Simulation summary

Compound; Symmetry; System; Theory; Remark; Result; experiment
RbScC2O6; No. 148; -; LDA; -; ΔHf -2.37 eV/atom; -
Ba2CaF6; Immm; on the lattice of Ba2PbF6; r2SCAN; without LO-TO splitting; highest Γ-point phonon frequency 303 cm-1; -
Ag2InGaSeTe3; No. 1; under an applied pressure of 2 GPa; PBEsol; without LO-TO splitting; highest Γ-point phonon frequency 231 cm-1; -
Li2NaAuO; No. 123; -; PBEsol; -; "elastic modulus C13 19.28 GPa; elastic modulus C33 82.43 GPa; elastic modulus C44 22.67 GPa; Poisson's ratio (Voigt–Reuss–Hill average) 0.262; polycrystalline P-wave velocity 3.756 km/s; transverse elastic wave velocity in the polycrystal 2.134 km/s"; -
LiScSSe; No. 156; -; PBEsol; -; calculated lowest direct band-gap energy E_dir 2.112 eV; -
ZrS2; Pbca; -; PBEsol; without LO-TO splitting; highest Γ-point phonon frequency 397 cm-1; ZrS2 (P-3m1): highest zone-centre phonon 335 cm⁻¹ (Raman at room temperature)
ZnTe (zinc telluride); No. 216; under an applied pressure of 6 GPa; AFQMC; -; atomic volume 25.8 Å³/atom; ZnTe (F-43m) at ambient pressure: volume 28.08 Å³/atom (diffraction)
Sc2Ru3In; No. 65; -; HSE06; without LO-TO splitting; highest Γ-point phonon frequency 260 cm-1; -
Ca2PtN2; No. 139; -; SevenNet-l3i5 (machine-learned potential); -; atomic volume 16.6 Å³/atom; -
Mg5ZnTe6; P-31m; +2% uniaxial strain along [0001], other dimensions held; HISS+SOC; -; "calculated lowest direct band-gap energy E_dir 0.568 eV; strain-induced change in total energy 3.215 meV/atom; σ_uniaxial (tensile > 0) 1.980 GPa"; -
InGa2N3; I-4m2; -; GFN1-xTB (tight binding); -; atomic volume 14.2 Å³/atom; -
FeSi-type ruthenium monosilicide; No. 198; -; PBEsol; -; calculated band gap 0.22 eV; band gap 0.31 eV (activated resistivity)
Mg2Zn4SeS4Te; No. 143; -; PBEsol; -; atomic volume 22.2 Å³/atom; -
stannite Cu2CdGeSe4; I-42m; -1.2% biaxial strain in the (001) plane; PET-OMAD-S (machine-learned potential); -; atomic volume 22.4 Å³/atom; -
Ca2SrBr6; No. 189; -; PBEsol; doubtful: the cell is unstable against strain in DFT; "elastic modulus C11 21.41 GPa; elastic modulus C12 70.24 GPa; elastic modulus C13 27.20 GPa; elastic modulus C33 46.07 GPa; elastic modulus C44 19.46 GPa"; -
ZrTaC; No. 12; -; LDA; -; calculated band gap 0.00 eV; -
KRbLaYTeS3; Pm; -; HISS; doubtful; electron effective mass m* 0.63 m_0; -
1T-NbSe2; P-3m1; +1.5% uniaxial strain along [1-100]; LDA; -; "density of states within about 0.2 eV of the Fermi energy 0.539 states/eV per atom; average vF 5.156 10⁵ m/s; strain-induced change in total energy 1.792 meV/atom; σ_uniaxial (tensile > 0) 1.933 GPa"; -
alpha-gallium oxide; -; +1.5% strain applied along the [1-100] axis; mBEEF; -; "strain-induced change in total energy 0.398 meV/atom; σ_uniaxial (tensile > 0) 4.393 GPa"; -
Pt4Zn; No. 87; -; HSE06; -; atomic volume 14.9 Å³/atom; -
ReRhCoSi; No. 216; at the lattice parameters of MnRhCoSi; PBEsol+SOC; -; "density of states within about 0.2 eV of the Fermi energy 1.376 states/eV per atom; largest local magnetic moment (spin contribution) 0.935 Bohr magnetons; largest orbital moment magnitude on any atom 0.091 Bohr magnetons"; -
GdNbO4; I41/amd; -; LDA+U; -; largest local magnetic moment (spin contribution) 6.860 Bohr magnetons; -
MgCd3S3Se; No. 156; (0001) in-plane biaxial strain of -2.4%; r2SCAN; -; "strain-induced change in total energy 8.566 meV/atom; mean biaxial stress (tension positive) -2.274 GPa"; -
NaDyS2; R-3m; -; HSE06; -; atomic volume 22.7 Å³/atom; -